{"formula": "BaHfO6Sc2", "sg": "P4/mmm, tetragonal", "case": "on the lattice of BaAl2HfO6", "xc": "HSE06", "theoretical E_g (direct) [eV]": 2.936}
{"formula": "ordered Cd0.5Zn0.5Te", "sg": "I-42d, tetragonal", "xc": "HSE06@PBE", "theoretical E_g (direct) [eV]": 1.801}
{"formula": "Ba2O6PbZr", "sg": "P4/mmm, tetragonal", "xc": "revPBE", "remark": "doubtful", "hole effective mass m_h* harmonically averaged over directions [m_0]": 1.488}
{"formula": "ordered Mg0.5Zn0.5O", "sg": "R3m, rhombohedral", "xc": "rSCAN", "theoretical E_g (direct) [eV]": 2.209, "experiment": "Mg0.5Zn0.5O (alloy, P63mc): band gap 4.5 eV (film)"}